When Na3HoCl6 (P21/c) is measured, the volume is 25.39 Å³/atom (293 K, diffraction). According to r2SCAN meta-GGA, Na3HoCl6 [R3, No. 146] has a cell volume per atom of 25.9 A^3/atom.
According to r2SCAN meta-GGA, LiZn3 [Cmcm, No. 63] has a cell volume per atom of 14.0 A^3/atom.